Computed values

We ran PET-OMat-S (machine-learned potential) on GaBNP in P3m1 and found that its volume per atom is 12.0 Å3/atom.
We ran GGA-PBE on Al9Ir2 in P21/c (under uniaxial strain of -3.6% in the [001] direction) and found that its volume per atom is 16.1 Å3/atom. Measurements on unstrained Al9Ir2 (P21/c) find a volume of 16.23 Å³/atom (diffraction).
When NiPd in P-3m1 is calculated with GGA-PBEsol, the volume per atom is 12.7 Å3/atom.
When GaP in R-3m is calculated with r2SCAN+D3(BJ), the volume per atom is 20.4 Å3/atom. When GaP (F-43m) is measured, the volume is 20.24 Å³/atom (diffraction).
When ilmenite-type NbLiO3 is calculated with MACE-MPA-0 (machine-learned potential), the volume per atom is 11.7 Å3/atom. As measured, it has a volume of 11.26 Å³/atom (diffraction).
We ran SevenNet-0 (machine-learned potential) on MnCoNi4Al4 in P4mm (+1% biaxial strain in the (001) plane) and found that its volume per atom is 12.0 Å3/atom.
We ran RPBE+D3 on ordered CuIn0.5Ga0.5Se2 in I-4 and found that its volume per atom is 23.3 Å3/atom.
When NbSiCSn in Cm is calculated with PET-OMat-S (machine-learned potential), the volume per atom is 16.6 Å3/atom.
We ran vdW-DF2 on TaBiSr2O6 in Pmm2 (pressure: 6 GPa) and found that its volume per atom is 16.7 Å3/atom.
When Fe3PdMn3 in R3 is calculated with GGA-PBEsol (remark: doubtful), the volume per atom is 10.8 Å3/atom.
When W2MoS6 in P3m1 (-1.5% biaxial strain in the (0001) plane) is calculated with DFT-LDA, the volume per atom is 16.6 Å3/atom.
We ran GGA-PBEsol on Al2Co4NbTi in Pmm2 (under uniaxial strain of +1% in the [001] direction) and found that its volume per atom is 12.6 Å3/atom.
When NiDySb in F-43m is calculated with r2SCAN meta-GGA, the volume per atom is 21.1 Å3/atom. Experiment gives it a volume of 20.92 Å³/atom (diffraction).
We ran GGA-PBE on InCuGeS4 in I-4 ((001) biaxial strain, ε = +2.4%) and found that its volume per atom is 23.6 Å3/atom.
We ran DFT-LDA on ordered CdSe0.5Te0.5 in R3m and found that its volume per atom is 30.2 Å3/atom.
We ran PET-MAD-S 1.6 (machine-learned potential) on SiC in P63/mmc and found that its volume per atom is 8.3 Å3/atom. Experimentally, SiC (R3m) has a volume of 10.33 Å³/atom (diffraction).
When CaZrP2 in R-3m is calculated with TPSS, the volume per atom is 21.2 Å3/atom.
We ran rigid-ion Morse (force field) on Co3Mg2O5 in Imm2 and found that its volume per atom is 12.1 Å3/atom.
When B2 NiAl in Pm-3m (at 3 GPa) is calculated with BLYP, the volume per atom is 12.4 Å3/atom. In the lab, NiAl (Pm-3m) at ambient pressure shows a volume of 11.96 Å³/atom (diffraction).
When cubic BAs is calculated with PET-OMat-S (machine-learned potential), the volume per atom is 14.0 Å3/atom. As measured, BAs (F-43m) has a volume of 13.63 Å³/atom (diffraction).
We ran PET-OMat-S (machine-learned potential) on NaH2AlCO5 in Imma (-2% uniaxial strain along [001]) and found that its volume per atom is 10.1 Å3/atom. Experiment gives unstrained NaH2AlCO5 (Imma) a volume of 9.84 Å³/atom (diffraction).
We ran PBE+rVV10L on Zn6SeS2Te3 in P31m and found that its volume per atom is 24.9 Å3/atom.
When C15 ScAl2 in Fd-3m (+1.5% biaxial strain in the (001) plane) is calculated with DFT-LDA, the volume per atom is 17.7 Å3/atom.
When ordered InGa0.5Al0.5O3 in P-6m2 (under uniaxial strain of -0.8% in the [0001] direction) is calculated with GGA-PBE, the volume per atom is 11.6 Å3/atom.